First-principles data

ordered ZnS0.8Se0.2 (No. 160) by PET-MAD-S 1.6 (machine-learned potential) → volume 20.2 Å³ per atom
GePt4V (No. 187), ε_biax = -2.4% in the (0001) plane by r²SCAN → volume 14.8 Å³ per atom
Cl2F3Na5 (No. 166), external pressure of 3 GPa by PET-MAD-S 1.6 (machine-learned potential) → volume 14.8 Å³ per atom
SSeW (No. 187), ε_biax = -3% in the (0001) plane by SevenNet-0+D3(BJ) (machine-learned potential) → volume 18.0 Å³ per atom
Ba3O9Ti2Zr (No. 99) by PBEsol → volume 13.3 Å³ per atom
ordered Zn0.5Cd0.5WO4 (No. 3), -0.8% uniaxial deformation along [100] by PBE → volume 12.3 Å³ per atom
In2AsSb (P-4m2), at 3 GPa by SevenNet-l3i5 (machine-learned potential) → volume 31.0 Å³ per atom
Al4C4Th (No. 87) by r²SCAN → volume 12.5 Å³ per atom
BGaSbTi6 (No. 174), external pressure of 4 GPa by PBE → volume 15.6 Å³ per atom
tetragonal perovskite BaO3Ti by LDA → volume 12.4 Å³ per atom [measured: volume = 12.86 Å³/atom (diffraction)]
AlB5N6 (No. 189) by PET-OMAD-S+D3(BJ) (machine-learned potential) → volume 9.2 Å³ per atom
AlAsGaN (No. 25) by PBEsol → volume 16.0 Å³ per atom
GeNi2 (No. 194), external pressure of 6 GPa by PBEsol → volume 11.1 Å³ per atom
GeMoSi (No. 123) by PBEsol → volume 14.0 Å³ per atom
NiHfO3 (R3c) by r²SCAN → volume 11.1 Å³ per atom
ordered W0.5Mo0.5O3 (No. 103), ε_biax = -0.5% in the (100) plane by r²SCAN → volume 13.4 Å³ per atom
Ag5I2PS4 (No. 38), ε_biax = +1% in the (001) plane by r2SCAN+D3(BJ) → volume 23.7 Å³ per atom
As2S3 (No. 12) by PET-MAD-S 1.6+D3(BJ) (machine-learned potential) (remark: doubtful: it relaxed to a cell whose proportions differ from the given one's by over 8%) → volume 22.4 Å³ per atom [measured: As2S3 (P21/c): volume = 23.38 Å³/atom (diffraction)]
Ge2Si (No. 156) by PBEsol → volume 21.9 Å³ per atom
CdIn2GeO4 (P-3m1) by PBE+D3(BJ) → volume 15.4 Å³ per atom
ordered W0.25Mo0.75S2 (No. 44) by optB88-vdW → volume 18.6 Å³ per atom
Al2LaO6Sc (No. 123) by PET-OMat-S (machine-learned potential) → volume 10.4 Å³ per atom
cubic RbPbBr3 (Pm-3m) by SCAN → volume 40.9 Å³ per atom
GeO6SiSn (No. 3) by MACE-MPA-0 (machine-learned potential) → volume 17.6 Å³ per atom